Simulation summary

formula	space group	functional	a-axis lattice constant [Å]	lattice constant b [Å]	unit-cell edge length c [Å]	mass per unit volume [g/cc]	nearest-neighbor distance averaged over all atoms [Å]	Pb–neighbour distance averaged over the 9 closest atoms [Å]	observed
Au2 P2 Pb1	Cmcm, orthorhombic	PBE	3.304	11.59	11.39	10.10	2.429	3.263	a = 3.236, b = 11.371, c = 11.218 Å (X-ray diffraction, on the paper's own axes)